DFT results

Calculations on BiFeO3 (bismuth ferrite) (space group Pm) with r²SCAN (remark: not the ground state; doubtful) yield a wavenumber of the lowest-lying optical phonon at the Brillouin zone centre (negative if imaginary) of 52.31 cm^-1.
Calculations on Pb2BiI (space group R-3m) with PET-OMAD-S (machine-learned potential) (remark: without LO-TO splitting) yield a top zone-centre optical mode of 83 cm^-1.
Calculations on Mo2IrSi3 (space group P4/mmm) (+3% biaxial strain in the (110) plane) with HSE03 yield a wavenumber of the lowest-lying optical phonon at the Brillouin zone centre (negative if imaginary) of 14.47 cm^-1.
Calculations on BaNbAuAs2 (space group I-4m2) with MACE-MPA-0 (machine-learned potential) (remark: without LO-TO splitting) yield a top zone-centre optical mode of 166 cm^-1.
Calculations on Ti6CuTe2 (space group P-62m) with r²SCAN yield a formation energy from the elements of -0.4 eV/atom.
With MACE-MPA-0 (machine-learned potential), we obtain for CaSc2Pt3 (space group P4/mmm) an isotropic shear modulus μ (Hill approximation) of 36.30 GPa, a Young's modulus (Voigt–Reuss–Hill average) of 96.24 GPa, a single-crystal elastic constant C11 of 123.1 GPa, a single-crystal elastic constant C12 of 72.08 GPa, a single-crystal elastic constant C13 of 72.15 GPa and a single-crystal elastic constant C33 of 151.9 GPa.
Calculations on BaPtCd3 (space group I4mm) with SevenNet-l3i5 (machine-learned potential) (remark: without LO-TO splitting) yield a top zone-centre optical mode of 144 cm^-1.
Calculations on hcp Ru (space group P63/mmc) with PBEsol yield a cell volume per atom of 13 Å^3/atom. Experimentally, it has a volume of 13.55 Å³/atom (diffraction).